Calculated properties

Formula & Symmetry & System & lab value & Method & Remark & Result \\
\hline
YAlSi & I4$_1$md & - & - & SOGGA & doubtful: it includes the strain energy of another functional's geometry & ΔE$_f$ -0.7 eV per atom \\
Au$_2$Ag$_7$InSn$_2$ & P3m1 & neutral N in an interstitial position ($\mathrm{N_{i}}$), 48-atom host supercell, chemical potentials taken from the elemental phases & - & BEEF-vdW & doubtful: it includes the strain energy of another functional's geometry & defect formation enthalpy ΔH$_f$ 2.4 eV \\
NiAl$_6$ & R-3 & neutral Ni-on-Al antisite defect ($\mathrm{Ni_{Al}}$), supercell of 63 atoms, under nickel-rich conditions & - & LDA & doubtful: it includes the strain energy of another functional's geometry & defect formation enthalpy ΔH$_f$ -1.1 eV \\
BaSeS & Cmcm & - & - & r2SCAN+D3(BJ) & - & electron effective mass 0.60 m0 \\
Sr$_2$Ag$_2$NiO$_2$Se$_2$ & I4/mmm & (100)-oriented surface, 5.9 Å thick & - & r2SCAN & - & E$_{vac}$ − E$_F$ 3.7 eV \\
PtNi2Cu3 & R-3m & (0001) surface, 6.3 Å film & - & r2SCAN+rVV10 & - & surface energy per unit area 1.8 J/m² \\
HfTiTaPd & P4mm & (110) surface, 4.6 Å film & - & PBEsol & - & computed bandgap energy 0.0 eV \\
GaAl$_2$As$_2$Sb & P1 & Cd at the Ga position ($\mathrm{Cd_{Ga}}$) (next to 3 As and 1 Sb), 1 in every 4 substituted & - & HSE06 & - & computed largest energy gap near the Fermi level 1.018 eV; computed E$_{gap}$ (HOMO-LUMO) 0.000 eV \\
MgNi$_3$F$_8$ & R-3m & nanosheet, 2-layer stack & - & HSE06 & - & net spin moment 0.5 Bohr magnetons per atom \\
PbPo & Fm-3m & - & volume = 35.77 Å³/atom (diffraction) & PET-MAD-S 1.6 (machine-learned potential) & - & cell volume per atom 37 Å^3/atom \\
Zr2CS MAX phase & P63/mmc & (11-20) surface, 5.1 Å film & - & PBEsol & - & density of states within about 0.2 eV of the Fermi energy 0.501 states/eV per atom \\
MgRh$_2$Pt & P4/mmm & neutral vacancy on the Mg sublattice ($\mathrm{V_{Mg}}$), 32-atom host supercell, chemical potentials taken from the elemental phases & - & r2SCAN & - & defect formation enthalpy ΔH$_f$ 3.0 eV \\
Mg$_6$Ir$_2$Ag & P-3m1 & (11-20)-oriented surface, 9.1 Å thick & - & HISS & - & density of states within about 0.2 eV of the Fermi energy 0.381 states/eV per atom \\
Mg2ZrRh & I4/mmm & (100) surface, 8.6 Å film & - & HSE06 & - & density of states within about 0.2 eV of the Fermi energy 0.628 states/eV per atom \\
BaInGa$_2$Ge & C2 & (100)-oriented surface, 7.2 Å thick & - & AM05 & doubtful & density of states within about 0.2 eV of the Fermi energy 0.343 states/eV per atom \\
CsTlCdTiO$_4$ & I-4 & - & - & BEEF-vdW & - & median optical transition energy 6.290 eV \\